crystal, symmetry, theory, V/N [Å^3/atom], experimental value
c-BP, -, revPBE, 12, volume 11.77 Å³/atom (diffraction)
HfTiN (hafnium titanium nitride), Cmmm, MACE-MPA-0 (machine-learned potential), 14, -
W3MoO12, P4mm, GGA-PBEsol, 14, -
PdTeSe, P3m1, PET-OMAD-S (machine-learned potential), 21, -
perovskite LaLuO₃, -, MACE-MPA-0+D3(BJ) (machine-learned potential), 14, -
Al2Ga2PBi2Sb, C2, PET-MAD-S 1.6 (machine-learned potential), 28, -
NbWSe₃S, Cm, PBE+D3(BJ), 20, -
ScAlO₃ (scandium aluminum oxide), C2/m, rigid-ion Morse (force field), 11, "ScAlO3 (Pnma): volume 9.30 Å³/atom (293 K, diffraction)"